Simulation summary

DFT (LDA) gives a two-dimensional (2D) nanosheet of SbGaSe₂Te (Cm) (2 layers) (remark: doubtful) an electronic DOS in a window of about ±0.2 eV centered on the Fermi energy of 0.148 states/eV per atom. DFT-r2SCAN predicts that WZ AlAs has a theoretical band gap Eg of 2.12 eV. When AlAs (zincblende, F-43m) is measured, the band gap is 2.13 eV (300 K). DFT-r2SCAN predicts that a (101̄0)-oriented film of TaMoN₂ (about 8 Å thick) has an electronic DOS in a window of about ±0.2 eV centered on the Fermi energy of 0.425 states/eV per atom. DFT-PBEsol predicts that Li substituting for Ni in NiO (R-3m) (1 in 14) (remark: doubtful) has a total magnetization of the cell of 1 μ_B. DFT-PBEsol predicts that ZrGeO₄ (Cmmm) (remark: without LO-TO splitting) has a maximum zone-center phonon frequency (no LO-TO splitting) of 781 cm^-1. Measurements on ZrGeO4 (I41/a) find a highest zone-centre phonon of 802 cm⁻¹ (powder, Raman spectroscopy). DFT-r2SCAN gives a (001)-oriented surface of VO₂(R) (4.3 Å film) an electron affinity χ of 5.10 eV. DFT (LDA) gives CsAlBr4 (Pnma) (remark: doubtful: it includes the strain energy of another functional's geometry) an E_f of -1.66 eV atom⁻¹. DFT-PBEsol gives the (10-10) surface of Mn2NiO3 (P-3m1) (8.0 Å film) (remark: doubtful) a γ_surf of 0.70 J/m^2. HSE06@PBE predicts that a (001)-oriented surface of rutile HfO₂ (6.4 Å film) has a VBM depth below vacuum of 7.69 eV. DFT-PBE gives a neutral B interstitial in hcp Au (P63/mmc) (36-atom cell) a largest displacement magnitude among host-lattice atoms of 0.102 Å. DFT-PBE predicts that a neutral C interstitial (Cᵢ) in rock-salt HfN (32-atom cell, Hf-rich) (remark: doubtful: it includes the strain energy of another functional's geometry) has a formation energy E_f of 4.33 eV. DFT-PBEsol predicts that a two-dimensional (2D) nanosheet of NbSnS₄ (remark: doubtful: the cell and its end members may not have kept one structure) has an E_mix (reference: SnS₂ and NbS₂ sheets of the same type) of 77.97 meV atom⁻¹. DFT-PBE gives PdPt₃ (Pm3̄m) an arithmetic mean of the Voigt and Reuss shear moduli of 62.26 GPa, a VRH Young's modulus of 171.0 GPa, a polycrystalline Poisson's ratio ν (Hill average) of 0.374, an aggregate compressional wave velocity VP of 4.085 km/s, a shear sound speed (polycrystalline) of 1.835 km/s and a Debye temperature (elastic) of 247.0 K. MACE-MPA-0 (machine-learned potential) predicts that W4FeCoB4 (C2/m) has a shear sound speed (polycrystalline) of 3.782 km/s and a Debye temperature (elastic) of 574.3 K. DFT-PBE gives a (010)-oriented surface of NiAgCu₂ (P2₁/m) (5.3 Å film) a vacuum work function of 4.02 eV. DFT-PBE gives a two-dimensional (2D) nanosheet of HfSSe (Cm) (1 layer) a theoretical band gap Eg of 0.83 eV. rev-vdW-DF2 predicts that a two-dimensional (2D) nanosheet of gamma-GaSe (1 layer) has an average nearest-neighbour interatomic distance of 2.467 Å, a geometric thickness (center to center of the outermost atoms) of 4.817 Å and a unit cell dimension a of 3.783 Å. DFT (LDA) predicts that a (001)-oriented surface of IrPt₄ (I4/m) (7.9 Å film) (remark: doubtful: it includes the strain energy of another functional's geometry) has a γ_surf of 2.82 J/m^2. MACE-MPA-0 (machine-learned potential) gives a two-dimensional (2D) nanosheet of PbGeO₂ (Pc) (1 layer) (remark: doubtful: it includes the strain energy of another functional's geometry) an E_f of -1.32 eV atom⁻¹. DFT-PBEsol predicts that an O-for-F substitution (OF) (next to 1 Co) in NaCoF₄ (Cmmm) (25% O) has a unit cell dimension a of 6.778 Å, a cell length b of 7.083 Å, a c-axis length of 3.099 Å, a mean dopant–nearest-neighbour distance of 1.608 Å and a relative change in volume per atom of -2.787 %. DFT-PBE gives GaSc₂AlB₂N₆ (Cm) a hole eff. mass (directional harmonic avg.) of 0.997 m_e. SevenNet-l3i5 (machine-learned potential) predicts that a (0001)-oriented surface of corundum-type Ti₂O₃ (R3̄c) (9.3 Å film) has a γ_surf of 1.27 J/m^2. DFT-PBEsol predicts that a (001)-oriented surface of ZrSb (P2₁3) (8.4 Å film) has a γ_surf of 1.29 J/m^2. rev-vdW-DF2 gives a two-dimensional (2D) nanosheet of MnNiCl₂I₂ (Cm) (1 layer) (remark: doubtful) a vacuum work function of 5.20 eV.